Simulation summary

Crystal & Symmetry & System & Functional & Remark & Result & experimental value \\
\hline
rhombohedral Na2SrSnBr6 & R3 & - & DFT-HSE06 & - & computed lowest direct band-gap energy E_dir 4.243 eV & - \\
Mo3Pt2Cu3 & P-4m2 & - & DFT-HSE06 & - & heat of formation 0.00 eV atom⁻¹ & - \\
La2Ru2GeSi & P4mm & at 8 GPa & DFT-PBEsol & - & volume per atom 19.4 A^3/atom & - \\
hexagonal La2Ni2I & P-6m2 & - & DFT-PBEsol & - & heat of formation -0.78 eV atom⁻¹ & - \\
tetragonal Pb4SSe2Te & P-4m2 & - & DFT-PBEsol & - & volume per atom 39.6 A^3/atom & - \\
As4S5 & P21 & - & r²SCAN+D3(BJ)-ATM & - & volume per atom 26.3 A^3/atom & As4S5 (P21/m): volume = 25.17 Å³/atom (diffraction) \\
rhombohedral CaCdBr2 & R-3m & - & PET-OMat-S (machine-learned potential) & doubtful: it relaxed to a cell whose proportions differ from the given one's by over 8% & volume per atom 47.1 A^3/atom & - \\
M'-type GdTaO4 & - & biaxial ε_∥ = +1%, (001) plane & DFT-PBEsol & - & lowest zone-centre optic mode frequency (negative when imaginary) 101.0 cm⁻¹ & - \\
rhombohedral Cs2K2ZnSb2 & R-3m & - & DFT (LDA) & - & elastic-constant Debye temperature T_D 134.6 K & - \\
hexagonal TiAg3 & P63/mmc & biaxial ε_∥ = -2%, (0001) plane & DFT-r2SCAN & - & N(E) within ~0.2 eV of E_F 0.747 states/eV per atom; spin polarisation near the Fermi level 41.23 %; highest spin magnetic moment among all atomic sites 1.237 μ_B & - \\
Zr4HfRu & P4/mmm & - & DFT-r2SCAN & - & volume per atom 21.1 A^3/atom & - \\
orthorhombic InAl3P4 & Amm2 & at a pressure of 6 GPa & vdW-DF3-opt2 & - & volume per atom 20.4 A^3/atom & - \\
Zr2Co2Au & Immm & - & DFT-HSE06 & doubtful: it relaxed to a cell whose proportions differ from the given one's by over 8% & computed E_gap 0.00 eV & - \\
orthorhombic Mn3CoRu5Bi3 & Imm2 & - & DFT-PBEsol & - & volume per atom 15.3 A^3/atom & - \\
cubic Li2AuI & Fm-3m & - & SCAN+rVV10 & - & average electron effective mass 0.18 m_e & - \\
rhombohedral Ti3NbCN3 & R3m & - & PET-MAD-S 1.6 (machine-learned potential) & - & lowest zone-centre optic mode frequency (negative when imaginary) 130.0 cm⁻¹ & - \\
Al3GaP4 & Amm2 & - & DFT-PBEsol & - & volume per atom 21.4 A^3/atom & - \\
rhombohedral PbMgSeTe & R3m & - & DFT-PBEsol & - & volumetric mass density 6.755 g/cm3; average distance from each atom to its closest neighbor 2.909 Å; a 4.215 Å; lattice parameter c 21.00 Å; average of the 6 shortest interatomic distances from the Mg site 2.882 Å & - \\
PdAu2InSb & P3m1 & - & DFT-HSE06 & - & lowest zone-centre optic mode frequency (negative when imaginary) 44.98 cm⁻¹ & - \\
orthorhombic Rb2PdF3Cl & Amm2 & - & DFT-HSE06 & - & longest Rb–neighbour distance in the first coordination sphere 2.990 Å & - \\
SiC & Cmmm & +0.8% biaxial strain in the (001) plane & PBEsol+D3(BJ) & - & volume per atom 14.4 A^3/atom & unstrained SiC (24-layer polytype, R3m): volume = 10.37 Å³/atom (diffraction) \\
rhombohedral KB2AsO6 & R-3 & - & DFT-r2SCAN & - & average electron effective mass 1.01 m_e & - \\
tetragonal Ti3W2Ru & P4/mmm & - & SOGGA11 & - & heat of formation -0.16 eV atom⁻¹ & - \\
trigonal Cu2ZrP2 & P-3m1 & - & DFT-HSE06 & - & volume per atom 15.5 A^3/atom & - \\
IrRu & C2/m & - & DFT-HSE06 & - & N(E) within ~0.4 eV of E_F 0.729 states/eV per atom; highest Gamma-point phonon wavenumber of the calculated cell 233.7 cm⁻¹; ΔH_mix from the P63/mmc end members Ru and Ir -87.99 meV atom⁻¹ & - \\
trigonal LaZrAu2Ge2 & P-3m1 & - & DFT-HSE06 & - & lowest zone-centre optic mode frequency (negative when imaginary) -33.76 cm⁻¹ & - \\
tetragonal ZrVAg & P4/nmm & - & HISS+SOC & - & computed E_gap 0.00 eV & - \\
tetragonal Zr2ZnIn & P4/mmm & - & HISS & - & volume per atom 20.1 A^3/atom & - \\
NiAgO2 & P2/m & - & optPBE-vdW & - & N(E) within ~0.4 eV of E_F 0.496 states/eV per atom & - \\
Ta2AgAl & I4/mmm & - & DFT-PBEsol & - & N(E) within ~0.2 eV of E_F 0.630 states/eV per atom; G_VRH 44.87 GPa; Young's modulus E in the Hill approximation 123.9 GPa; elastic stiffness constant C11 200.0 GPa; elastic stiffness constant C12 193.6 GPa; elastic stiffness constant C13 132.9 GPa & - \\
tetragonal Ga2AlP2As & I-4m2 & biaxial ε_∥ = -2.25%, (001) plane & DFT (LDA) & - & volume per atom 20.3 A^3/atom & - \\
rhombohedral MgCdZn3Te5 & R3m & - & BLYP & - & harmonic mean of the directional hole effective masses 0.226 m_e & - \\